| crystal | symmetry | case | experimental value | functional | volume per atom [Å³ per atom] |
|---|---|---|---|---|---|
| InGa2N3 | I4/mmm | - | - | DFT-PBE | 11.0 |
| AlGa2ScSe6 | Cm | at 3 GPa | - | DFT-PBE | 23.3 |
| PdCo4Si10 | I4/mmm | - | - | MACE-MPA-0 (machine-learned potential) | 13.5 |
| cubic perovskite barium germanate | - | at 2 GPa | - | DFT-r2SCAN | 11.9 |
| Ga2InAlO6 | P-3m1 | biaxially strained by +1% in the (0001) plane | - | DFT-PBEsol | 10.8 |
| alpha-gallium oxide | - | -0.75% [1-100] uniaxial strain | unstrained Ga2O3 (C2/m): volume = 10.44 Å³/atom (273 K, diffraction) | DFT-PBEsol | 9.7 |
| T′-La2CuO4 | I4/mmm | - | La2CuO4 (Cmce): volume = 13.63 Å³/atom (diffraction) | PET-OMat-S (machine-learned potential) | 14.6 |
| VWS2Te2 | P-6m2 | - | - | PBE+D3(BJ) | 20.1 |